Calculated properties

Al₆AsP₅ [Cm], uniaxial [001] strain of +2% by GFN1-xTB (tight binding) -> volume 21.6 Å³ per atom
C₇H₄BrNS [P2₁], pressure: 1.5 GPa by PET-OMat-S+D3(BJ) (machine-learned potential) -> volume 11.3 Å³ per atom
Au₃Ti [Pm3̄m] by r2SCAN+rVV10 -> volume 17.4 Å³ per atom
CPbSi₈ [R3m] by HSE -> volume 19.6 Å³ per atom
K2NaLaF6 [I4/m], +0.75% biaxial strain in the (001) plane by r²SCAN -> volume 17.7 Å³ per atom
Al₂CuNiRu₂ [P4mm] by r²SCAN -> volume 12.6 Å³ per atom
Ca₂O₈Ru₃ [C2/m] by GGA-PBEsol -> volume 12.1 Å³ per atom
Cu2GeSe3 [Cc] by PET-OMat-S (machine-learned potential) -> volume 22.3 Å³ per atom [observed: volume = 21.48 Å³/atom (293 K, diffraction)]
AuHf₂Ni₂ [P4/mbm], -2% (100) biaxial strain by r²SCAN -> volume 15.5 Å³ per atom
Cu2ZnSiSe2Te2 [C2] by r²SCAN -> volume 23.8 Å³ per atom
AsS₄Y₆ [Cmcm] by SevenNet-l3i5 (machine-learned potential) -> volume 22.8 Å³ per atom
pseudowollastonite-type O₃SiSr, uniaxial [010] strain of -1.2% by PET-OMat-S (machine-learned potential) -> volume 15.3 Å³ per atom [observed: unstrained O3SiSr (C2/c): volume = 14.87 Å³/atom (293 K, diffraction)]
C₃H₆CrN₂O₆ [P2₁/m], -1.5% (001) biaxial strain by r2SCAN+rVV10 -> volume 9.7 Å³ per atom
Bi₄Te₃ [R3̄m] by r2SCAN+D3(BJ) -> volume 35.0 Å³ per atom
Ca₂O₄Ta [I4/mmm] by r²SCAN -> volume 13.5 Å³ per atom
CrFe6Ni7 [P4/mmm], at 1.5 GPa by PET-OMat-S (machine-learned potential) -> volume 11.1 Å³ per atom
Hf2Nb5 [I4/mmm] by GGA-PBEsol -> volume 18.6 Å³ per atom
Ti4FeCo3 [I4/mmm], I4/mmm order with 42% unlike pairs by EAM (force field) -> volume 14.1 Å³ per atom
Fe3Co2Pd [P-3m1] by GGA-PBEsol -> volume 11.8 Å³ per atom
RuPt2NiAl4 [Cmmm] by GGA-PBEsol -> volume 13.4 Å³ per atom
Cu₃Ga₅Ru [I4̄m2], pressure: 5 GPa by r²SCAN -> volume 14.9 Å³ per atom
N₃Ti₂W₂ [I4/mmm] by SOGGA -> volume 10.5 Å³ per atom
Mg₇Tl [P6̄m2] by r²SCAN -> volume 22.5 Å³ per atom
Sc2NiCu2 [I4/mmm] by MACE-MPA-0 (machine-learned potential) -> volume 15.5 Å³ per atom
C₂H₉N₄O₄P [Cc], pressure: 2 GPa by r2SCAN+D4 -> volume 8.1 Å³ per atom [observed: C2H9N4O4P (Cc) at ambient pressure: volume = 9.31 Å³/atom (293 K, diffraction)]
Ir₅MoNbRu [Pmm2] by r²SCAN -> volume 14.6 Å³ per atom
Au₂Ba₃P₄Zn₂ [P3̄m1], pressure: 8 GPa by GGA-PBEsol -> volume 21.6 Å³ per atom
Co₂PtW [I4/mmm], pressure: 5 GPa by GGA-PBEsol -> volume 12.5 Å³ per atom
Au₂Mn [C2/m] by GGA-PBEsol -> volume 16.0 Å³ per atom
MgSe₃Sn₂ [C2/m], Immm ordering by HSE -> volume 25.2 Å³ per atom
CdCu₂O₄ [I4₁/a] by GGA-PBEsol -> volume 10.6 Å³ per atom
C₄SnTa₂Ti [R3m] by PET-OMAD-S (machine-learned potential) -> volume 11.2 Å³ per atom